{"compound": "SnGe₄SiN₈", "space_group": "No. 12", "method": "PET-OMAD-S (machine-learned potential)", "remark": "without LO-TO splitting", "highest phonon wavenumber at q = 0 (without LO–TO splitting) [cm⁻¹]": 820}
{"compound": "HgMg3S4", "space_group": "P3m1", "method": "GGA-PBE", "remark": "without LO-TO splitting", "highest phonon wavenumber at q = 0 (without LO–TO splitting) [cm⁻¹]": 371}
{"compound": "wurtzite InP", "space_group": "P63mc", "system": "+2% biaxial strain in the (0001) plane", "method": "PET-OMAD-S+D3(BJ) (machine-learned potential)", "remark": "without LO-TO splitting", "highest phonon wavenumber at q = 0 (without LO–TO splitting) [cm⁻¹]": 333, "experiment": "InP (F-43m): highest zone-centre phonon 304 cm⁻¹ (at room temperature, by Raman scattering, on a single crystal)"}
{"compound": "vacancy-ordered double perovskite Cs₂PdI₆", "system": "uniaxial [110] strain of +1%", "method": "GGA-PBEsol", "remark": "without LO-TO splitting", "highest phonon wavenumber at q = 0 (without LO–TO splitting) [cm⁻¹]": 201}